Pt2Al3 (P-3m1) | DFT-PBEsol | mean atomic volume 15.9 Å³ per atom
orthorhombic ordered BaLaSb0.5As0.5 (Cmcm) | hybrid DFT (HSE06) | mean atomic volume 36.3 Å³ per atom
Sn2Ge3SeTe4 (Imm2) | DFT (r2SCAN) | mean atomic volume 29.2 Å³ per atom
CoPdAu2Sn4 (C2/m) | DFT (r2SCAN) | mean atomic volume 20.3 Å³ per atom
orthorhombic UReB4 (Cmmm) | SevenNet-0 (machine-learned potential) | mean atomic volume 10.3 Å³ per atom
InSb2S4Cl (C2/m) | rev-vdW-DF2 | mean atomic volume 24.2 Å³ per atom [experiment: volume = 24.32 Å³/atom (293 K, diffraction)]
rhombohedral ordered K0.5Na0.5SrBr3 (R3) | DFT-PBEsol | mean atomic volume 35.5 Å³ per atom
orthorhombic ordered CdS0.6Se0.4 (Imm2) | hybrid DFT (HSE06) | mean atomic volume 26.8 Å³ per atom